When K2Zn6O7 (potassium zinc oxide) (P42/mnm) is calculated with TPSS, the calculated VBM–CBM gap is 0.92 eV.
We ran revPBE on α-quartz silica and found that its volume per atom is 13.8 Å^3/atom. As measured, it has a volume of 12.62 Å³/atom (diffraction).
When the (110) surface plane of Fe-Co-Ni compound FeCoNi2 (Pmmm) (6.0 Å film) is calculated with DFT (PBE) (remark: doubtful: it includes the strain energy of another functional's geometry), the surface energy per unit area is 1.86 J/m².
When the point defect V(Ba)^0 in BaMn2Sb2 (barium manganese antimonide) (I4/mmm) (25-atom cell) is calculated with DFT (PBEsol), the total spin moment per cell is 0.000 μB and the maximum site-projected spin moment is 3.451 μB.
When Mo6SnS8 Chevrel phase is calculated with DFT (PBE) (remark: doubtful: the average over energy may be far from the value at the Fermi level itself, and can even change the other way), the electronic DOS in a window of about ±0.4 eV centered on the Fermi energy is 0.498 states/eV per atom.
We ran PBE+D3(BJ) on a two-dimensional crystal of NbSTe (R3m) (4 layers) (remark: doubtful) and found that its electron work function is 4.92 eV.
We ran DFT (PBEsol) on Fe2SeO6 (P42/mnm) (remark: not the ground state) and found that its magnetic moment per atom is 0.35 μ_B/atom.
When the (110) surface plane of ordered Sn0.75Si0.25 (I-42d) (8.4 Å film) is calculated with DFT-LDA, the calculated VBM–CBM gap is 0.00 eV.
When the (110) surface plane of Pt-Ag-Cu compound PtAgCu2 (Pmm2) (8.8 Å film) is calculated with DFT (PBEsol) (remark: doubtful), the electronic DOS in a window of about ±0.2 eV centered on the Fermi energy is 0.426 states/eV per atom.
When the (010) surface of CdSbS2Br (C2/m) (7.8 Å film) is calculated with DFT (PBEsol), the VBM depth below vacuum is 6.12 eV.
When the (100) surface plane of BaZnAsF (P4/nmm) (4.2 Å film) is calculated with PET-MAD-S 1.6 (machine-learned potential), the surface energy per unit area is 0.65 J/m².
When NaCrSe2 (sodium chromium selenide) (R-3m) is calculated with r2SCAN meta-GGA, the E_f is -1.10 eV/atom.
When the point defect V(Mo)^0 (site 3 of 3) in ordered W0.25Mo0.75S0.75Te1.25 (Cm) (24-atom cell) is calculated with rVV10, the calculated energy gap between occupied and unoccupied states is 0.142 eV.
We ran DFT-LDA on a two-dimensional crystal of tungsten disulfide (WS2) (P63/mmc) (1 layer) and found that its electron affinity (EA) is 3.94 eV. Measurements on WS2 (R3m) find an electron affinity of 3.62 eV (film, 1 layer, inverse photoemission with UPS).
We ran revPBE on the (010) surface plane of TiVSi4 (titanium vanadium silicide) (Amm2) (3.5 Å film) and found that its electronic DOS in a window of about ±0.2 eV centered on the Fermi energy is 1.226 states/eV per atom.
We ran DFT (PBE) on the (0001) surface plane of ilmenite nickel(II) titanate (9.2 Å film) and found that its electron affinity (EA) is 4.80 eV.
When Al substituting for Si in Mg2SnSiO6 (R3) (1 in 4) is calculated with r2SCAN meta-GGA, the lattice constant a is 5.044 Å, the c-axis length is 13.72 Å, the avg. dopant–NN distance (6 neighbors) is 1.924 Å and the volumetric strain based on volume per atom is 1.297 %.
When the point defect V(Hf)^0 in hafnium ditelluride (HfTe2) (P-3m1) (27-atom cell, Hf-rich) is calculated with MACE-MPA-0 (machine-learned potential) (remark: doubtful: it includes the strain energy of another functional's geometry), the energy of formation is 3.82 eV.
We ran DFT (PBEsol) on InGaP2 (Pmn21) and found that its highest Gamma-point phonon wavenumber of the calculated cell is 363.6 cm-1.
We ran DFT (PBEsol) on the point defect Ge(Si)^0 (site 2 of 2) in ordered Pt2Ge0.25Si0.75 (C2/m) (24-atom cell, from the pure elements) and found that its energy of formation is 1.06 eV.
When the point defect Sn(Cr) (site 1 of 3) in rhombohedral chromium(III) selenide (R-3) (25% Sn) is calculated with revPBE, the electronic DOS in a window of about ±0.4 eV centered on the Fermi energy is 0.307 states/eV per atom, the spin polarization near the Fermi level is 37.67 %, the total spin moment per cell is 8.967 μB and the maximum site-projected spin moment is 3.218 μB.
When Ag substituting for Cu in L11 PtCu (R-3m) (6.25% Ag) is calculated with DFT (PBEsol), the lattice constant a is 2.712 Å, the c-axis length is 12.82 Å, the avg. dopant–NN distance (12 neighbors) is 2.723 Å and the volumetric strain based on volume per atom is 1.066 %.
When SiGe (R-3m) is calculated with HSE06@PBE, the calculated widest DOS gap near the Fermi level E_F is 1.041 eV and the calculated energy gap between occupied and unoccupied states is 1.041 eV. In the lab, Si0.5Ge0.5 (alloy, amorphous) shows an optical gap of 1.43 eV (film, hydrogenated a-Si,Ge:H, about 50 at.% Ge, magnetron sputtered, Tauc plot).
When a (10-10) slab of TaMo3N4 (tantalum molybdenum nitride) (about 7 Å thick, with C for the outermost N) is calculated with DFT (PBEsol), the electronic DOS in a window of about ±0.2 eV centered on the Fermi energy is 0.518 states/eV per atom.